Q: What does rev-vdW-DF2 give for PdMnSeS3 (Cm) (-0.8% uniaxial strain along [010])?
A: The largest spin moment on one atom is 2.624 μB, the energy relative to the unstrained cell is 0.432 meV/atom and the uniaxial stress, positive in tension is -0.881 GPa.

Task: estimate the AM05 result for LiOsBi2O6 (R3) (remark: doubtful: the smearing may have much effect on the result).
Answer: largest spin moment on one atom 1.398 μB

Task: estimate the r²SCAN+SOC result for MnUBa2S6 (Fm-3m) (+0.5% uniaxial strain along [110]).
Answer: largest spin moment on one atom 4.001 μB and largest orbital moment on one atom, in size 0.431 μB

Task: estimate the TPSSh result for beta-oxygen (R-3m) (at 1 GPa).
Answer: largest spin moment on one atom 0.812 μB

Task: estimate the r2SCAN result for RhBaSbO6 (P-31c) (on the lattice of BaRhBiO6).
Answer: largest spin moment on one atom 1.103 μB

Task: estimate the LAK result for lead iron tantalate (Pb2FeTaO6) (Pmm2) (remark: not the ground state).
Answer: largest spin moment on one atom 4.165 μB
Experiment gives Pb2FeTaO6 (alloy, R3m) an ordered moment of 3.08 μB (for Fe, 10 K, neutron powder diffraction).

Task: estimate the rVV10 result for CoC4N2H4Br2 (Cmmm).
Answer: largest spin moment on one atom 0.860 μB

Task: estimate the PBEsol+SOC result for TiTe5 (Cmmm).
Answer: largest spin moment on one atom 0.696 μB and largest orbital moment on one atom, in size 0.021 μB

Task: estimate the r²SCAN+D3(BJ) result for C8H12Cl4N4O2V2 (P-1) (at 1 GPa).
Answer: largest spin moment on one atom 0.732 μB

Q: What does HSE06 give for IrSnSr2O6 (C2/m)?
A: The largest spin moment on one atom is 0.584 μB.

Task: estimate the PBEsol result for FeCs3S4 (I4/mmm) (remark: not the ground state; doubtful: two programs disagree under PBEsol).
Answer: largest spin moment on one atom 2.756 μB

Q: What does PBEsol+SOC give for MgNiC2O6 (R-3)?
A: The largest spin moment on one atom is 1.576 μB and the largest orbital moment on one atom, in size is 0.135 μB.

Task: estimate the LAK result for MoZrHf2O8 (P-42m).
Answer: largest spin moment on one atom 1.698 μB

Q: What does HSE06 give for WCrN2 (Cm) (-0.75% biaxial strain in the (001) plane)?
A: The largest spin moment on one atom is 3.156 μB.

Task: estimate the PBEsol+U result for double perovskite strontium nickel tungstate (I4/m).
Answer: largest spin moment on one atom 1.774 μB
Experiment gives it an ordered moment of 1.9 μB (for Ni, give or take 0.2, at 1.5 K, by neutron diffraction, on a powder).

Task: estimate the PBEsol result for TaCr3Ag2S8 (R-3m) (spins up-up-down).
Answer: largest spin moment on one atom 2.725 μB, energy relative to the parallel start 23.96 meV per Cr atom, density of states within about 0.4 eV of the Fermi level 0.225 states/eV per atom and spin polarisation near the Fermi level 16.65 %